cubic Cs3Sb, +2.4% strain along [110], no Poisson relaxation | RPBE | mean electron mass 0.20 electron masses
Si2GeO6 [C222, orthorhombic], at 5 GPa | PBEsol+D3(BJ) | calculated smallest direct gap 4.743 eV
HfSi3O8 [C2, monoclinic], uniaxially strained by +1.6% along [001] | HSE06@PBE | calculated smallest direct gap 6.766 eV
ZrSiO4 [P-4m2] | PBE | calculated band gap 2.1 eV [expt.: ZrSiO4 (phase not stated): band gap = 6.5 eV (approximate)]
MoNi4 [I4/m] | MACE-MPA-0 (machine-learned potential) | volume 12 Å³ per atom [expt.: volume = 11.66 Å³/atom (diffraction)]
Al3P2As [Imm2, orthorhombic], +2.4% biaxial strain parallel to (001) | HSE06@PBE | calculated band gap 1.9 eV
NaLiTiMoO6 [R3] | PBE (remark: doubtful: it includes the strain energy of another functional's geometry) | energy of formation -2.3 eV per atom
Zn5STe4 [R3m, rhombohedral] | PET-OMat-S (machine-learned potential) | shear modulus (Hill average) 21.51 GPa | Young's modulus (Hill average) 55.59 GPa | elastic constant C11 77.09 GPa | elastic constant C12 31.08 GPa | elastic constant C13 23.48 GPa | elastic constant C33 90.51 GPa
Be2YNbSi2 (beryllium yttrium niobium silicide) [P-3m1, trigonal], -2% biaxial strain parallel to (0001) | r2SCAN | density of states within about 0.2 eV of the Fermi level 0.193 states/eV per atom
InSnTe2 [P4/mmm], +0.5% biaxial strain in the (001) plane | WC | density of states within about 0.2 eV of the Fermi level 0.432 states/eV per atom | mean Fermi velocity 5.867 10⁵ m/s
BN [F-43m] | PET-OMAD-S (machine-learned potential) | volume 6 Å³ per atom [expt.: volume = 5.91 Å³/atom (diffraction)]
NbWSe2Te2 [P-6m2, hexagonal], uniaxially strained by -1% along [11-20] | rev-vdW-DF2 | lattice constant c 13.35 Å | density 8.182 g/cm³ | mean distance to the nearest neighbour 2.669 Å | shortest distance from Te to its first shell of neighbours 2.727 Å | longest distance from Te to its first shell of neighbours 2.734 Å | mean transverse strain 0.240 %
MnCoNi2 intermetallic [Pmmm, orthorhombic], -2.4% strain along [100], no Poisson relaxation | PBEsol | density of states within about 0.4 eV of the Fermi level 1.288 states/eV per atom | largest spin moment on one atom 2.729 μB | energy relative to the unstrained cell 7.724 meV/atom | uniaxial stress, positive in tension -9.781 GPa
CdNi2Br6, sheet, +2% uniaxial strain in its plane, at right angles to a shortest lattice vector | LDA | ionization potential 6.0 eV
rock salt TiC | LDA | density of states within about 0.2 eV of the Fermi level 0.152 states/eV per atom | mean Fermi velocity 5.534 10⁵ m/s | Drude plasma energy (mean over directions) 3.540 eV | resistivity times mean free path, ρλ (mean over directions) 24.01 10⁻¹⁶ Ω m²
cubic RuSe2 | SevenNet-l3i5 (machine-learned potential) (remark: without LO-TO splitting) | top optical phonon 252 cm⁻¹
TiWO5 (titanium tungsten oxide) [Pm, monoclinic], uniaxially strained by -3.6% along [001] | PBE | calculated band gap 1.3 eV
MoFeB (molybdenum iron boride) [Fmmm, orthorhombic] | PBE | longest distance from Fe to its first shell of neighbours 2.929 Å
TiSi2O6 [C222, orthorhombic] | r2SCAN0 | calculated smallest direct gap 7.031 eV
Ni [Fd-3m, cubic], at 4.5 GPa | LDA | net moment 0.4 μB per atom [expt.: Ni (Fm-3m) at ambient pressure: saturation moment per atom = 0.616 μB (extrapolated to 0 K)]
CdHgTe2 (cadmium mercury telluride) [P3m1, trigonal], uniaxially strained by +0.5% along [11-20] | PBE | volume 37 Å³ per atom
LiIr6P4 (lithium iridium phosphide) [P-6m2, hexagonal] | PBE | volume 14 Å³ per atom
Mo3CrCN3 [Pm, monoclinic], at 3 GPa | PET-MAD-S 1.6 (machine-learned potential) | volume 10 Å³ per atom
beta-Zr2N2S, at 4.5 GPa | PBEsol | calculated band gap 0.5 eV [expt.: Zr2N2S (P63/mmc): optical gap = 2.9 eV (film, nanostructure, 99 nm, ellipsometry)]